{"compound": "SrSc2HfO6", "space_group": "R-3", "method": "DFT-PBEsol", "static dielectric constant": 15.4}
{"compound": "TaPd", "space_group": "P4/mmm, no. 123", "method": "MS2", "remark": "doubtful: it includes the strain energy of another functional's geometry", "formation energy [eV/atom]": -0.31}
{"compound": "HfPt4S10", "space_group": "C2/m", "method": "hybrid DFT (HSE06)", "calculated smallest direct gap [eV]": 1.840}
{"compound": "CaInSnH", "space_group": "P3m1", "method": "HISS", "electron effective mass [m_e]": 0.19}
{"compound": "Y2ZnAl3", "space_group": "P3m1, no. 156", "system": "on the lattice of Y2ZnGa3", "method": "r²SCAN+SOC", "density of states within about 0.2 eV of the Fermi level [states/eV per atom]": 0.471}
{"compound": "Y2In", "space_group": "P63/mmc, no. 194", "system": "-1.2% uniaxial strain along [1-100]", "method": "hybrid DFT (HSE06)", "density of states within about 0.2 eV of the Fermi level [states/eV per atom]": 1.054, "energy relative to the unstrained cell [meV/atom]": 0.605, "uniaxial stress, positive in tension [GPa]": -0.678}
{"compound": "TaNb2P3", "space_group": "I41md", "method": "MACE-MPA-0 (machine-learned potential)", "shear modulus (Hill average) [GPa]": 117.8, "Young's modulus (Hill average) [GPa]": 297.1, "elastic constant C11 [GPa]": 378.1, "elastic constant C12 [GPa]": 149.4, "elastic constant C13 [GPa]": 130.7, "elastic constant C33 [GPa]": 302.9}
{"compound": "SiP", "space_group": "R3m, no. 160", "method": "rev-vdW-DF2", "volume [Å³/atom]": 20.5, "measured": "SiP (Cmc21): volume 20.64 Å³/atom (293 K, diffraction)"}
{"compound": "Au", "space_group": "Fm-3m", "system": "+2% uniaxial strain along [110]", "method": "DFT-PBEsol", "electron-phonon coupling constant λ": 0.172, "electrons' mean free path at 300 K [nm]": 35.63, "measured": "unstrained Au (Fm-3m): electron–phonon coupling constant 0.13 (femtosecond pump-probe reflectivity)"}
{"compound": "Pt2ZnB", "space_group": "Imma, no. 74", "method": "DFT (r2SCAN)", "density [g/cm³]": 13.59, "mean distance to the nearest neighbour [Å]": 2.180, "lattice constant a [Å]": 5.629, "lattice constant b [Å]": 7.280, "lattice constant c [Å]": 5.561, "mean distance from the Zn site to its first shell of neighbours [Å]": 2.525}
{"compound": "IrGe", "space_group": "Pnma", "method": "DFT (r2SCAN)", "density of states within about 0.2 eV of the Fermi level [states/eV per atom]": 0.516}
{"compound": "ScInN2", "space_group": "P4mm", "method": "DFT (r2SCAN)", "hole mass (harmonic mean over directions) [m_e]": 0.700}
{"compound": "Rb2PdCuCl6", "space_group": "Fm-3m, no. 225", "method": "DFT-PBEsol", "volume [Å³/atom]": 22.7}
{"compound": "CaScPt2Zn", "space_group": "I-4m2, no. 119", "method": "DFT-PBEsol", "resistivity at 300 K [μΩ cm]": 20.3}
{"compound": "ZrS3", "space_group": "P21/m, no. 11", "method": "HSE06+D3(BJ)", "volume [Å³/atom]": 19.8}
{"compound": "Sc2RuCo", "space_group": "Fm-3m, no. 225", "method": "TPSS", "formation energy [eV/atom]": -0.44}